We ran DFT-LDA on NiCuAl3 (P-3m1) (remark: doubtful: it includes the strain energy of another functional's geometry) and found that its formation enthalpy is -0.44 eV per atom.
When the neutral Li_Sn defect (next to 13 Li and 1 Sn) in orthorhombic Li7Sn2 (Cmmm) (calculated in a cell of 36 atoms) is calculated with DFT (PBEsol), the N(E) within ~0.4 eV of EF is 0.219 states/eV per atom.
When trigonal NbMo2 (P-3m1) is calculated with DFT (PBE), the V/N is 16.5 Å³ per atom.
When the (010) orthorhombic Ge2N2O surface (Cmc2_1) (5.8-Å-thick slab) is calculated with PBE0@PBE, the calculated E_gap is 3.50 eV.
We ran DFT (PBEsol) on the (11-20) trigonal InGaAlP3 surface (P3m1) (4.0-Å-thick slab) and found that its E_vac − E_CBM is 3.79 eV.
When a sheet of alpha-SnSe (Pnma) (3 layers) is calculated with DFT-LDA, the calculated E_gap is 0.69 eV. When SnSe (alpha phase monolayer, staggered black-phosphorus type, Pnma) is measured, the band gap is 2.12 eV (monolayer, film, 4.2 K, scanning tunneling spectroscopy).
When the (001) surface of rock-salt AlAs (Fm-3m) (7.9 Å film) is calculated with r2SCAN+D4, the surface energy per unit area is 0.70 J/m2.
We ran DFT (PBEsol) on As substituting for S (next to 1 Ca and 3 Cd) in CdHgCa2S4 (P3m1) (1 in 16) and found that its calculated HOMO-LUMO gap is 0.000 eV.
We ran PET-OMAD-S (machine-learned potential) on orthorhombic Si3C2Ge (C222_1) and found that its incompressibility is 148 GPa.
We ran DFT (PBE) on layered hexagonal AlN (P63/mmc) and found that its calculated E_gap is 3.24 eV. Experiment gives AlN (P63mc) a band gap of 6.02 eV (298 K, direct).
When monoclinic CsRbTeSe4 (Cm) is calculated with DFT (PBEsol), the theoretical density is 4.766 g/cm3, the mean nearest-neighbour distance is 2.782 Å, the cell length a is 11.17 Å, the unit-cell edge length b is 8.752 Å, the lattice parameter c is 5.306 Å and the cell angle beta (conventional cell) is 117.2 °.
When the (100) monoclinic Hf3CN2 surface (C2/m) (9.7-Å-thick slab) is calculated with DFT (PBE), the N(E) within ~0.2 eV of EF is 0.455 states/eV per atom.
When monoclinic KNaH2SeS (Pm) is calculated with DFT (PBEsol) (remark: doubtful: it includes the strain energy of another functional's geometry), the formation energy referenced to the Pm phases of KNaH2S2 and KNaH2Se2 is 2.935 meV/atom.
When a (11-20) slab of Sb (antimony) (ca. 11 Å thick) is calculated with DFT (PBE) (remark: doubtful), the N(E) within ~0.2 eV of EF is 0.141 states/eV per atom.
We ran r2SCAN meta-GGA on Mg2CdZnO4 (Pmm2) and found that its mean separation ⟨d⟩ between cadmium and its 6 closest neighbors is 2.268 Å.
We ran DFT (PBEsol) on trigonal Au5CoSn6 (P-3m1) and found that its cell length a is 4.231 Å and its lattice parameter c is 16.45 Å.